DFT results

tetragonal AuPt (P4/mmm) by PBEsol -> polycrystalline shear modulus in the Voigt-Reuss-Hill approximation 42.58 GPa, E_VRH 120.3 GPa, mixing enthalpy (reference states: Pt and Au, both in space group Fm-3m) 84.23 meV/atom, νH 0.413, aggregate compressional wave velocity VP 3.745 km s⁻¹, transverse sound velocity vt of the polycrystalline aggregate 1.442 km s⁻¹
GdS (Fm-3m), (110) surface, 3.9 Å film by PBEsol (remark: not the ground state) -> largest on-site spin moment 6.904 μB
ordered Mg0.5Cd0.5Cl2, neutral vacant Cd site (VCd) in a sheet, 24-atom supercell by PBEsol -> ionization energy 7.47 eV
tetragonal HfSiO4 (I-4m2), (100) surface plane, 3.7 Å thin film by PBE -> computed Eg^dir 4.083 eV
trigonal SrGe2 by WC (remark: doubtful: it includes the strain energy of another functional's geometry) -> heat of formation -0.54 eV per atom
orthorhombic Li2SiO3 (Cmc2_1), neutral vacant Li site (VLi), 48-atom supercell, elemental reference states by LAK (remark: doubtful: it includes the strain energy of another functional's geometry) -> defect formation enthalpy ΔHf 5.70 eV
monoclinic ordered Ga1.5Al0.5O3 (Cm) by HSE06@PBE -> computed band gap Eg 4.50 eV [experiment: Ga1.5Al0.5O3 (alloy, monoclinic beta, C2/m): band gap = 5.15 eV (film, XPS energy loss onset)]
bcc Fe, (001) surface plane, 9.9 Å thin film by PBE -> surface energy γ 2.52 J/m² [experiment: Fe (δ, Im-3m): mean surface energy = 2.08 J/m² (at the melting point)]
orthorhombic Zr3CN2 (Immm) by PET-MAD-S 1.6 (machine-learned potential) -> volume per atom 12.5 Å^3/atom
Janus SnSSe (P3m1), two-dimensional crystal, thickness of 2 layers by HSE06@PBE (remark: doubtful) -> ionization energy 6.82 eV
diamond-cubic Ge (Fd-3m) by LDA -> volume per atom 21.9 Å^3/atom [experiment: volume = 22.63 Å³/atom (diffraction)]
orthorhombic C (Fmmm), two-dimensional crystal, 1 ML by rev-vdW-DF2 -> average nearest-neighbour interatomic distance 1.425 Å, distance between the outermost atomic planes 0.000 Å, unit-cell edge length a 2.468 Å
monoclinic CuNaO2 (C2/m), substitutional F impurity at the O site (FO), x_F = 16.7% by revTPSS -> net μ_spin per cell 1 μB, largest on-site spin moment 0.296 μB
rhombohedral NbTiC2 (R-3m), substitutional B impurity at the C site (BC), on 1 of 14 sublattice sites by WC (remark: doubtful: it includes the strain energy of another functional's geometry) -> substitutional energy 0.46 eV
corundum V2O3 by PBE -> near-Fermi-level density of states (DOS, window half-width ≈ 0.4 eV) 0.459 states/eV per atom, degree of spin polarisation around EF 42.19 %, largest on-site spin moment 1.240 μB [experiment: ordered moment = 1.2 μB (for V)]
monoclinic ordered InTe0.5Se0.25S0.25 (Pm) by r2SCAN+SOC -> harmonic average of the effective mass of holes over crystal directions 0.196 m0
L12 AuCu3 (Pm-3m) by PET-OMAD-S (machine-learned potential) -> volume per atom 12.8 Å^3/atom [experiment: volume = 13.08 Å³/atom (diffraction)]
monoclinic Al2ZnNi (P2_1/m), (100) surface plane, 18.6 Å thin film by BLYP (remark: doubtful: it includes the strain energy of another functional's geometry) -> surface energy γ 0.84 J/m²
rhombohedral ordered Hf0.5Ti0.5H2 (R-3m) by PBE -> unit-cell edge length a 3.299 Å, cell length c 15.40 Å
K4ZnP2 (R-3m), (11-20) surface, 8.5 Å film by HSE06 -> electron affinity 2.24 eV
trigonal ZnCuS2 (P3m1), (11-20) surface plane, 3.8 Å thin film by PBE -> computed band gap Eg 0.00 eV
MgZnHgTe3 (Imm2), (100) surface, 11.2 Å film by r2SCAN+D3(BJ) -> computed Eg^dir 1.566 eV
trigonal Ti4BNS2 (P-3m1), substitutional O impurity at the N site (ON), on 1 of 4 sublattice sites by PBE -> near-Fermi-level density of states (DOS, window half-width ≈ 0.4 eV) 0.313 states/eV per atom
orthorhombic ordered W0.5Mo0.5GeSi (Amm2) by PET-OMAD-S (machine-learned potential) -> volume per atom 14.1 Å^3/atom
Ti2W3 (C2/m), (100) surface, 12.9 Å film by PBEsol -> computed band gap Eg 0.00 eV
FeB-type TiSi, substitutional Ge impurity at the Si site (GeSi), x_Ge = 6.25% by PBEsol -> near-Fermi-level density of states (DOS, window half-width ≈ 0.4 eV) 0.401 states/eV per atom
tetragonal GaFeMo (I4mm), (100) surface plane, 7.1 Å thin film by LDA (remark: doubtful) -> work function 4.33 eV
trigonal SnSi2Ge3 (P3m1) by PET-OMat-S (machine-learned potential) -> volume per atom 24.4 Å^3/atom
monoclinic MnSSe (P2/m), two-dimensional crystal, thickness of 2 layers by rev-vdW-DF2 -> near-Fermi-level density of states (DOS, window half-width ≈ 0.2 eV) 0.462 states/eV per atom, degree of spin polarisation around EF -36.34 %, largest on-site spin moment 2.691 μB
rock-salt PbTe (Fm-3m), (110) surface, 9.1 Å film by r2SCAN -> electron affinity 3.77 eV [experiment: PbTe (cubic, Fm-3m): electron affinity = 4.6 eV (298 K)]
monoclinic Zn2As3I (C2/c), (001) surface plane, 3.9 Å thin film by PBE -> ionization energy 4.94 eV
orthorhombic TaCrO4 (Cmmm) by PBEsol -> volume per atom 10.7 Å^3/atom